DFT results

Tl2HgGeTe4 in I-42m
functional: DFT-r2SCAN
a: 8.554 Å
c lattice constant: 7.187 Å
density: 7.530 g cm⁻³
mean nearest-neighbor separation: 2.886 Å
minimum nearest-neighbour distance: 2.622 Å
expt.: a = 8.357 Å

Cd4SnS5 in I4/mmm
functional: DFT-r2SCAN
a: 3.918 Å
c lattice constant: 27.46 Å

SnSb2Te4 in R-3m, Y atom occupying a Sb lattice site, x_Y = 25%
functional: r2SCAN+rVV10
a: 4.346 Å
c lattice constant: 42.13 Å
⟨d⟩ from the doped site to its 6 NNs: 3.086 Å
lattice volume change on a per-atom basis: 0.831 %

MnRh6Ga in Pmmm, Si atom occupying a Ga lattice site, 1/4 substitution
functional: DFT-PBEsol
a: 3.760 Å
cell length b: 5.313 Å
c lattice constant: 5.315 Å
⟨d⟩ from the doped site to its 12 NNs: 2.645 Å
lattice volume change on a per-atom basis: -0.400 %

HfTi4Se8Te2 in P-3m1
functional: r2SCAN+D3(BJ)
a: 3.614 Å
c lattice constant: 30.85 Å

Cu2GeTe3 in Cm
functional: DFT-r2SCAN
remark: doubtful: a label or description may not fit the structure that was computed
a: 7.315 Å

PdPtGe in P31m, Al atom occupying a Ge lattice site (next to 6 Pd and 3 Pt), 1/9 substitution
functional: DFT-r2SCAN
a: 6.588 Å
c lattice constant: 3.671 Å
⟨d⟩ from the doped site to its 9 NNs: 2.609 Å
lattice volume change on a per-atom basis: -0.263 %

La4YLuO9 in Cm
functional: DFT-HSE06
a: 13.61 Å
cell length b: 3.881 Å
c lattice constant: 8.999 Å

Hf2TiCrN4 in I-4m2
functional: DFT-r2SCAN
a: 4.412 Å
c lattice constant: 8.737 Å

In3Ga4PAs6 in Cm, Zn atom occupying a Ga lattice site (site 3 of 4), 1/12 substitution
functional: DFT-r2SCAN
a: 7.122 Å
cell length b: 4.111 Å
c lattice constant: 23.77 Å
⟨d⟩ from the doped site to its 4 NNs: 2.474 Å
lattice volume change on a per-atom basis: -0.279 %

Zr5ZnSn3 in P63/mcm, In atom occupying a Zn lattice site, 1/4 substitution
functional: DFT-r2SCAN
a: 8.702 Å
c lattice constant: 5.913 Å
⟨d⟩ from the doped site to its 8 NNs: 2.872 Å
lattice volume change on a per-atom basis: 1.024 %

BaPdAgSn2 in Cmme, Au atom occupying a Pd lattice site, 1/6 substitution
functional: DFT-PBEsol
a: 6.702 Å
cell length b: 6.709 Å
c lattice constant: 11.01 Å
⟨d⟩ from the doped site to its 5 NNs: 2.801 Å
lattice volume change on a per-atom basis: 0.619 %

EuH2C2O6 in Amm2, Si atom occupying a C lattice site (site 1 of 3), 1/8 substitution
functional: DFT-PBEsol
a: 4.849 Å
cell length b: 15.62 Å
c lattice constant: 7.920 Å
⟨d⟩ from the doped site to its 2 NNs: 1.556 Å
lattice volume change on a per-atom basis: 2.945 %

GaAl2C in P63/mmc
functional: DFT-r2SCAN
a: 3.052 Å
c lattice constant: 13.24 Å

β′-molybdic oxide, Al atom occupying a Mo lattice site (site 2 of 2), 1/8 substitution
functional: DFT-r2SCAN
a: 7.440 Å
cell length b: 7.548 Å
c lattice constant: 10.65 Å
⟨d⟩ from the doped site to its 6 NNs: 1.874 Å
lattice volume change on a per-atom basis: 0.055 %

CoI3 in C2/m, Te atom occupying an I lattice site (site 1 of 2), 1/24 substitution
functional: r2SCAN+rVV10
a: 6.636 Å
cell length b: 11.49 Å
c lattice constant: 6.776 Å
⟨d⟩ from the doped site to its 2 NNs: 2.492 Å
lattice volume change on a per-atom basis: -0.279 %

Si10C9Br in P3m1, middle pair
functional: DFT-r2SCAN
a: 6.310 Å
c lattice constant: 13.05 Å
minimum distance between the two bromine atoms: 4.470 Å

MgNbPd6 in P4/mmm, Mo atom occupying a Nb lattice site, 1/4 substitution
functional: DFT-r2SCAN
a: 3.938 Å
c lattice constant: 7.823 Å
⟨d⟩ from the doped site to its 12 NNs: 2.739 Å
lattice volume change on a per-atom basis: -0.377 %

Y2C3N6 in C2/m, Ru atom occupying an Y lattice site, 1/6 substitution
functional: DFT-r2SCAN
a: 14.48 Å
cell length b: 3.669 Å
c lattice constant: 5.191 Å
lattice volume change on a per-atom basis: -2.723 %

CaPd4Au8 in C2/m
functional: DFT-r2SCAN
a: 10.76 Å
cell length b: 9.200 Å
c lattice constant: 5.581 Å

Sc12Te11BrS12 in Imm2
functional: DFT-r2SCAN
a: 10.51 Å
cell length b: 11.90 Å
c lattice constant: 14.78 Å

Co2NiAl3 in P4/mmm
functional: DFT-r2SCAN
a: 2.829 Å
c lattice constant: 8.566 Å
density: 6.238 g cm⁻³
mean nearest-neighbor separation: 2.452 Å
minimum nearest-neighbour distance: 2.447 Å

Ba3CaRu2O9 in P63/mmc, F atom occupying an O lattice site (next to 1 Ru), 1/18 substitution
functional: DFT-PBEsol
remark: not the ground state
a: 5.859 Å
c lattice constant: 14.35 Å
mean separation between the doped site and its nearest neighbour (NN): 2.081 Å
lattice volume change on a per-atom basis: 0.670 %

pyrite-type palladium diselenide, Cd atom occupying a Pd lattice site, 1/8 substitution
functional: DFT-r2SCAN
a: 6.296 Å
⟨d⟩ from the doped site to its 6 NNs: 2.806 Å
lattice volume change on a per-atom basis: 2.881 %